Simulation summary

[HSE06] ZnSnGePAs (space group P1): calculated band gap E_g = 0.39 eV
[TPSS] Zr₃TaGa₂ (space group P3̄m1): density of states within about 0.2 eV of the Fermi energy = 0.791 states/eV per atom
[r²SCAN] Sr2CuWO6 (space group I4/m), +0.75% biaxial strain in the (100) plane: unit cell dimension c = 8.669 angstrom, mass density = 6.829 g/cm³, mean nearest-neighbour distance = 2.074 angstrom, distance from strontium to the closest atom in its first coordination shell = 2.648 angstrom, distance from Sr to its farthest first-shell neighbor = 2.724 angstrom, lattice strain perpendicular to the (100) planes = -0.538 %; vs measured: unstrained Sr2CuWO6 (I4/m): a = 5.429, c = 8.415 Å (diffraction)
[r²SCAN] HfTaS₂Se₂, two-dimensional (2D) nanosheet, in-plane ε_xx = ε_yy = +2.4%: E_vac − E_F = 5.04 eV
[r²SCAN] Ag₅Cu₂Au (space group Pmm2): a-axis lattice constant = 2.914 angstrom, b = 5.827 angstrom, unit cell dimension c = 7.497 angstrom, mass density = 11.26 g/cm³, mean nearest-neighbour distance = 2.724 angstrom
[r2SCAN+rVV10+SOC] Nb₂Sn₃S₁₀ (space group C2/m), [010]–[100] shear strain: +1.5%: calculated direct gap E_g,dir = 0.527 eV
[PBE0-1/3] wurtzite cadmium selenide: calculated direct gap E_g,dir = 2.721 eV; vs measured: band gap = 1.7 eV (hexagonal)
[PBEsol] In₂BiSbO₈ (space group Immm): isotropic shear modulus μ (Hill approximation) = 64.36 GPa, E_Hill = 170.3 GPa, Poisson's ratio (Voigt–Reuss–Hill average) = 0.323, longitudinal sound velocity v_l (polycrystalline) = 5.779 km s⁻¹, polycrystalline transverse sound velocity = 2.954 km s⁻¹, Debye temperature from elastic constants = 420.0 K
[CHGNet 0.3.0 (machine-learned potential)] Ta₄N₅ (space group I4/m), uniaxially strained by -4.5% along [100]: volume per atom = 11.2 Å3/atom
[r²SCAN] HfMnIrRh (space group F4̄3m): Debye temperature from elastic constants = 311.2 K
[r²SCAN] In3AsS3 (space group Cm), -0.75% biaxial strain in the (010) plane: volume per atom = 27.8 Å3/atom
[LC-ωPBE] GeCl₃F₃Si (space group C2/m): calculated direct gap E_g,dir = 11.97 eV